Mn2AlGa [P4/mmm] / LDA / net magnetic moment 1.22 μB per atom
Pt2NiGa [I4/mmm] / LDA / net magnetic moment 0.05 μB per atom
B2 FeCo [Pm-3m, no. 221] / r2SCAN / net magnetic moment 2.38 μB per atom [measured: saturation moment per atom 2.5 μB (ordered CsCl type, 298 K, atomically ordered, approximate value)]
NpAl2 [P6/mmm] / PBEsol / net magnetic moment 1.19 μB per atom [measured: NpAl2 (Fd-3m): saturation moment per atom 0.4033 μB (bulk magnetization)]
FeNiCo6Al4 [Pmmm], 1 + 1 superlattice / LDA / net magnetic moment 0.56 μB per atom
monoclinic ordered Mo0.5W0.5Fe3 [C2/m, no. 12], 2:2 superlattice / r2SCAN (remark: doubtful) / net magnetic moment 1.60 μB per atom
rhombohedral GdCsSe2 [R-3m, no. 166] / HSE06 / net magnetic moment 1.75 μB per atom
Gd2VAsO8 [I-4m2], 1 + 1 superlattice / HSE06 / net magnetic moment 1.17 μB per atom
orthorhombic Cr2LuYO8 [Pmma, no. 51], 2:2 superlattice / PBEsol / net magnetic moment 0.17 μB per atom
Mn2Ga2Se5, sheet, two layers, parallel, Se over Ga / PBEsol+SOC / net magnetic moment 1.05 μB per atom
MgMnSe2 [P4/nmm], 4 + 4 superlattice / HSE06 (remark: not the ground state) / net magnetic moment 1.25 μB per atom
quaternary Heusler MnFeCoGa [F-43m], 1 + 1 superlattice / optB88-vdW / net magnetic moment 0.76 μB per atom [measured: MnFeCoGa (F-43m): saturation moment per atom 0.8 μB (5 K, SQUID magnetometry)]
MnCoFe2Al8 [P4/mmm], 1 + 1 superlattice / PBEsol / net magnetic moment 0.11 μB per atom
monoclinic MoVHf8 [P2/m, no. 10], 1:1 superlattice / PBEsol / net magnetic moment 0.15 μB per atom
orthorhombic Co2IrNb [Ama2, no. 40] / PBEsol / net magnetic moment 0.03 μB per atom
TiCoPdIn [P4/nmm] / v2-sregTM / net magnetic moment 0.16 μB per atom